DFT results

B3Co4 (C2/c, monoclinic); PBEsol; net magnetic moment: 0.14 μB per atom
Ga2N4ScY (P4/mmm, tetragonal); PET-OMAD-S (machine-learned potential); volume: 11.4 Å³ per atom
tungsten disulfide (P6_3/mmc, hexagonal), ε_[11-20] = +1%, uniaxial; LDA (remark: without LO-TO splitting); highest zone-center phonon frequency: 441 cm⁻¹ [experiment: WS2 (P63/mmc): highest zone-centre phonon = 438 cm⁻¹ (at 300 K, by infrared reflectance, on a pressed pellet)]
AsLi2NbO6 (R3, rhombohedral); PBEsol; lattice constant a: 5.050 Å; lattice constant c: 13.97 Å; density: 4.483 g/cm³; mean distance to the nearest neighbour: 1.905 Å; shortest distance from Nb to its first shell of neighbours: 1.914 Å; longest distance from Nb to its first shell of neighbours: 2.082 Å
tin monoxide, 2D slab; WC; theoretical band gap: 2.96 eV
WSeTe, sheet; r2SCAN; electron affinity: 3.72 eV
Hg2Pb3Te6Zn (P3m1, trigonal); PET-MAD-S 1.6 (machine-learned potential) (remark: without LO-TO splitting); highest zone-center phonon frequency: 155 cm⁻¹
CoNiSn2 (Pmma); SevenNet-0 (machine-learned potential); formation energy: -0.15 eV per atom
ordered NiPtGe0.5Si1.5 (Pm, monoclinic), uniaxial ε_[010] = +1.6%, ε⊥ = 0; MACE-MPA-0 (machine-learned potential); energy relative to the unstrained cell: 2.130 meV/atom; uniaxial stress, positive in tension: 2.950 GPa
ordered Sn0.5Ge1.5SiN4 (Pm, monoclinic); PBEsol; volume: 12.3 Å³ per atom
alpha-AgGaO2 (R-3m); optB88-vdW; shear modulus (Hill average): 44.76 GPa; Young's modulus (Hill average): 121.3 GPa; elastic constant C11: 226.5 GPa; elastic constant C12: 83.09 GPa; elastic constant C13: 68.34 GPa
ordered In0.5Ga1.5O3 (R3, rhombohedral); LDA; mean electron effective mass: 0.22 electron masses
ordered Cd0.25Mg0.75O (P3m1, trigonal), +3.6% shear deformation between [0001] and [11-20]; r2SCAN; theoretical band gap: 1.60 eV
chalcopyrite lithium indium diselenide; PBE0+D3(BJ); theoretical band gap: 3.10 eV [experiment: LiInSe2 (Pna21): band gap = 2.86 eV]
Ca2NbO6Sn (I4/m, tetragonal); PBEsol; density of states within about 0.2 eV of the Fermi level: 0.312 states/eV per atom
alpha-tantalum hemicarbide, ε_biax = +2% in the (0001) plane, all other strains zero; PBE; density of states within about 0.2 eV of the Fermi level: 0.255 states/eV per atom; mean Fermi velocity: 4.086 10⁵ m/s; energy relative to the unstrained cell: 21.14 meV/atom; mean in-plane stress, positive in tension: 11.63 GPa
Ga4Mn3Ni9 (P4/mmm, tetragonal), under biaxial strain of -1.6% in the (001) plane; PBE; lattice constant a: 5.285 Å; lattice constant c: 6.837 Å; density: 8.450 g/cm³; mean distance to the nearest neighbour: 2.522 Å; shortest distance from Ga to its first shell of neighbours: 2.521 Å; longest distance from Ga to its first shell of neighbours: 2.643 Å
ordered Sn0.5Si0.5O2 (Cmmm, orthorhombic), ε_[100] = +1%, uniaxial; HSE06@PBE; theoretical smallest direct gap: 3.574 eV
B2PSb (P3m1); PBE; lowest optical phonon at the zone centre (negative if imaginary): 141.2 cm⁻¹
hcp Li (P63/mmc), -2% uniaxial strain along [11-20]; PBE; lattice constant c: 5.059 Å; density: 0.576 g/cm³; mean distance to the nearest neighbour: 2.969 Å; shortest distance from Li to its first shell of neighbours: 2.969 Å; longest distance from Li to its first shell of neighbours: 3.085 Å; mean transverse strain: 0.680 % [experiment: unstrained Li (P63/mmc): a = 3.111, c = 5.093 Å (78 K, diffraction); unstrained Li (hcp, P63/mmc): density = 0.544 g/cm³ (78 K, X-ray diffraction)]
Ag4ClI3 (P3m1), +2% uniaxial strain along [11-20]; PBE+D3(BJ); volume: 29.4 Å³ per atom
zinc silicon nitride (R3m, rhombohedral), pressure: 5 GPa; LDA; mean electron effective mass: 0.27 electron masses
Cu19Ni2Pd6Rh (P4mm, tetragonal); PBE; largest spin moment on one atom: 0.580 μB
SSeW, 2D slab; PBEsol (remark: without LO-TO splitting); highest zone-center phonon frequency: 419 cm⁻¹
ordered W0.5Mo0.5S2 (C2/m, monoclinic); PET-OMAD-S+D3(BJ) (machine-learned potential); volume: 16.4 Å³ per atom
NbWS3Se (P3m1); PBE+D3(BJ); lowest optical phonon at the zone centre (negative if imaginary): 27.79 cm⁻¹
HfMo2N3 (Cm); PBE (remark: doubtful: it includes the strain energy of another functional's geometry); energy relative to the C2/m order with 33% unlike pairs: -33.23 meV/atom
lithium hexafluorostannate (P-31m, trigonal), ε_[11-20] = -0.5%, uniaxial; PBE; static dielectric constant: 7.9
BN, sheet, +1% biaxial strain in its plane; PBE; lowest optical phonon at the zone centre (negative if imaginary): 805.1 cm⁻¹
NbO4Ti (I-4m2, tetragonal), ε_[110] = -0.8%, uniaxial; WC; net magnetic moment: 0.08 μB per atom
AgFeH6K2 (P4/mmm, tetragonal); PET-OMat-S (machine-learned potential); elastic constant C44: 23.12 GPa; Poisson's ratio (Hill average): 0.196; longitudinal speed of sound in a polycrystal: 4.493 km/s; transverse speed of sound in a polycrystal: 2.763 km/s; elastic Debye temperature: 393.0 K
ordered In0.5Ga0.5AlS3 (R3, rhombohedral); PBE; mean electron effective mass: 0.13 electron masses